Calculated properties

formula, symmetry, system, method, remark, result, lab value
Y4N3, "Pm-3m, no. 221", -, r2SCAN-L, -, average DOS within approximately ±0.4 eV of the Fermi level 0.362 states/eV per atom, -
Cd2P3I, "C2/c, no. 15", "(010) slab, 9.3 Å thick", optB86b-vdW, -, calculated min. direct gap 0.162 eV, bulk Cd2P3I (Cc): band gap = 1.83 eV
A15 Nb3Ir, -, "As dopant on an Ir site, sublattice concentration 1/8", DFT (r2SCAN), -, substitutional energy 0.58 eV, -
ScInCrF6, "C2, no. 5", "(100) slab, 5.8 Å thick", DFT (r2SCAN), -, E_vac − E_CBM 2.50 eV, -
CaPdAuAg, I-4m2, "(100) surface, 8.3 Å film", optB88-vdW, -, vacuum work function 3.22 eV, -
BaAuO2, "C2/m, no. 12", "(110) slab, 20.6 Å thick", PBEsol+D3(BJ), -, calculated bandgap 0.00 eV, -
ZnGa2SnN4, "I-4, no. 82", "neutral Sn-on-Zn antisite, 40-atom simulation cell", DFT (r2SCAN), -, average displacement of first-nearest-neighbor atoms away from the defect site 0.095 Å; maximum host-atom displacement Δr_max 0.096 Å, -
Zr2Zn2GaAl, "P-6m2, no. 187", "(11-20) slab, 8.5 Å thick", r2SCAN-L, -, vacuum work function 4.36 eV, -
BaCuBiTe3, "P21/m, no. 11", "(010) slab, 4.4 Å thick", DFT (r2SCAN), -, ionization potential 4.50 eV, -
TiCuAl5, "R3m, no. 160", -, DFT (LDA), -, average DOS within approximately ±0.4 eV of the Fermi level 0.587 states/eV per atom, -
MnAuO3, "P21/m, no. 11", "(100) slab, 8.9 Å thick", HISS, not the ground state; doubtful: it includes the strain energy of another functional's geometry, surface energy 1.63 J/m^2, -
LuAgTe2, P-421m, "(101) surface, 7.7 Å film", SevenNet-0 (machine-learned potential), -, surface energy 0.32 J/m^2, -
Hg2Zn4S3Se3, "P1, no. 1", "neutral Zn vacancy defect (site 1 of 4), 24-atom simulation cell", DFT (r2SCAN), "doubtful: the moment doesn't fit the electron count, so bands are partly filled on this k-mesh", total spin moment per cell 1.089 μ_B; maximum local spin moment 0.173 μ_B, -
AgAlSiTeSe3, P1, -, hybrid DFT (HSE06), -, "Voigt–Reuss–Hill shear modulus 18.80 GPa; aggregate Young's modulus Y (VRH) 47.38 GPa; E_mix (ref. AgAlSiTe4 and AgAlSiSe4, both I-4) 9.281 meV/atom; Poisson's ratio (Voigt–Reuss–Hill average) 0.260; aggregate compressional wave velocity VP 3.504 km/s; polycrystalline shear wave velocity 1.995 km/s", -
KAu3Sn3, "Pmmn, no. 59", "(010) slab, 11.5 Å thick", optB86b-vdW, -, average DOS within approximately ±0.2 eV of the Fermi level 0.386 states/eV per atom, -
VNiP, "P-62m, no. 189", "neutral vanadium-on-P antisite (9-fold site), 27-atom simulation cell", PBEsol+DMFT, -, maximum long-time d-shell magnetic moment in the paramagnetic phase 0.598 μ_B; max. d-shell μ_inst 1.967 μ_B, -